ScAlN2 (Pmn21)
functional: hybrid DFT (HSE06)
theoretical largest Eg near the Fermi energy: 3.671 eV
theoretical occupied-unoccupied gap: 3.671 eV

Hf3ZrO8 (P2/m)
functional: DFT-PBE
theoretical largest Eg near the Fermi energy: 3.768 eV
theoretical occupied-unoccupied gap: 3.768 eV

Cd2SeTe4Zn3 (Cm), neutral Zn antisite on the Cd site (next to 3 Se and 1 Te), cell size N_atoms = 30
functional: HSE03
theoretical largest Eg near the Fermi energy: 1.197 eV
theoretical occupied-unoccupied gap: 1.197 eV

PtS3SeSn (P3m1), Sb substitutional on Pt, 11.1% Sb-doped, at a (0001) biaxial strain of -0.8% (ordered structure's axes)
functional: r²SCAN+rVV10
theoretical largest Eg near the Fermi energy: 0.817 eV
theoretical occupied-unoccupied gap: 0.000 eV

willemite-II silicon nitride
functional: hybrid DFT (HSE06)
theoretical largest Eg near the Fermi energy: 5.525 eV
theoretical occupied-unoccupied gap: 5.525 eV
experimental value: Si3N4 (amorphous): band gap = 5.0 eV (298 K)

S2SeZn3 (Imm2), Cd substitutional on Zn (next to 2 S and 2 Se), substitution level 1/15
functional: HSE06@PBE
theoretical largest Eg near the Fermi energy: 2.757 eV
theoretical occupied-unoccupied gap: 2.757 eV

GeSi9 (Cm), neutral Ge antisite on the Si site (site 7 of 9), cell size N_atoms = 30
functional: HSE06@PBE
theoretical largest Eg near the Fermi energy: 1.263 eV
theoretical occupied-unoccupied gap: 1.263 eV

orthorhombic lithium gallium sulfide, neutral S vacancy (site 1 of 2), cell size N_atoms = 32
functional: HSE06@PBE
theoretical largest Eg near the Fermi energy: 3.349 eV
theoretical occupied-unoccupied gap: 3.349 eV
experimental value: LiGaS2 (Pna21): optical gap = 4.02 eV (at 80 K, from a Tauc plot of absorption, on a single crystal)

BeI2 (C2/c)
functional: optB88-vdW
theoretical largest Eg near the Fermi energy: 4.131 eV
theoretical occupied-unoccupied gap: 4.131 eV

CdCl4Mg (C2/m)
functional: PBE+D3
theoretical largest Eg near the Fermi energy: 4.106 eV
theoretical occupied-unoccupied gap: 4.106 eV

monoclinic lanthanum tantalate, neutral O vacancy (site 3 of 4), cell size N_atoms = 24
functional: DFT-PBE
theoretical largest Eg near the Fermi energy: 2.566 eV
theoretical occupied-unoccupied gap: 0.271 eV

orthorhombic perovskite barium titanium oxide
functional: r²SCANh
theoretical largest Eg near the Fermi energy: 3.399 eV
theoretical occupied-unoccupied gap: 3.399 eV
experimental value: BaTiO3 (perovskite, P4mm): band gap = 3.3 eV (approximate)

CsBe2BO3F2 (R32), neutral B vacancy, 36-atom cell
functional: B3LYP
theoretical largest Eg near the Fermi energy: 4.536 eV
theoretical occupied-unoccupied gap: 0.000 eV
net spin magnetic moment per cell: 3 μB
highest spin magnetic moment among all atomic sites: 0.776 μB
experimental value: undoped CsBe2BO3F2 (R32): optical gap = 8.23 eV (UV absorption edge)

low cristobalite (silicon dioxide)
functional: DFT-PBEsol
theoretical largest Eg near the Fermi energy: 5.566 eV
theoretical occupied-unoccupied gap: 5.566 eV
experimental value: SiO2 (phase not stated): band gap = 9.0 eV (300 K)

SeTeZn2 (Pm)
functional: HSE06@PBE
theoretical largest Eg near the Fermi energy: 1.945 eV
theoretical occupied-unoccupied gap: 1.945 eV
experimental value: ZnSe0.5Te0.5 (alloy, F-43m): band gap = 2.3 eV

GaAl3O6 (R3), neutral Al-on-Ga antisite, 40-atom cell
functional: DFT (LDA)
theoretical largest Eg near the Fermi energy: 4.630 eV
theoretical occupied-unoccupied gap: 4.630 eV
experimental value: GaAl3O6 (alloy, R-3c): band gap = 7.88 eV (film, XPS energy-loss onset)